First-principles data

With PET-MAD-S 1.6 (machine-learned potential), we obtain for scheelite-type calcium molybdate (I4_1/a, #88) an orientation-averaged phonon thermal conductivity at 300 K of 3.345 W m⁻¹ K⁻¹, a phonon thermal conductivity perpendicular to the c-axis at 300 K of 3.559 W m⁻¹ K⁻¹, a κ_L,c(300 K) of 2.917 W m⁻¹ K⁻¹ and an isotopically pure lattice thermal conductivity κ_pure at 300 K, averaged over x, y and z of 3.386 W m⁻¹ K⁻¹. Measurements on CaMoO4 (I41/a) find a thermal conductivity of 0.04 W/(cm K), or 4 W/(m K) (scheelite, single crystal), a thermal conductivity of 3.95 W/(m K) (in the basal plane, 295 K, quoted from Flournoy and Brixner 1965) and a thermal conductivity of 3.82 W/(m K) (along c, 295 K, quoted from Flournoy and Brixner 1965).